Calculated properties

With r²SCAN, we obtain for hP12-tungsten diboride a lattice constant a of 3.013 Å, a lattice constant c of 13.98 Å, a density of 12.42 g/cm³, a mean distance to the nearest neighbour of 1.937 Å, a shortest distance from W to its first shell of neighbours of 2.217 Å and a longest distance from W to its first shell of neighbours of 2.364 Å. When it is measured, a = 2.981 Å (powder, 300 K, X-ray diffraction). When WB2 (phase not stated) is measured, the density is 13 g/cm³. With LDA, we obtain for Al6AsP5 (space group C222) a formation energy of -0.6 eV/atom. With rev-vdW-DF2, we obtain for F2HP (space group P212121) (+1% biaxial strain in the (001) plane) (remark: doubtful) a hole mass (harmonic mean over directions) of 1.666 m_e. With PBE, we obtain for L11 CuPt a volume of 14 Å³/atom. With LDA, we obtain for a 2D form of MoTe2 (molybdenum ditelluride) a lowest optical phonon at the zone centre (negative if imaginary) of 120.2 cm⁻¹. With LDA, we obtain for HfSi5N8 (space group I-4) a volume of 10 Å³/atom. With PBEsol, we obtain for AgCuNi4Sn2 (space group Pm) a lattice constant a of 5.328 Å, a lattice constant b of 4.302 Å, a lattice constant c of 5.373 Å, a density of 9.868 g/cm³, a mean distance to the nearest neighbour of 2.568 Å and a β of the conventional cell of 118.4 °. Calculations on ClCu2F (space group P4/mmm) with AM05 yield a density of states within about 0.2 eV of the Fermi level of 0.167 states/eV per atom and a mean Fermi velocity of 1.837 10⁵ m/s.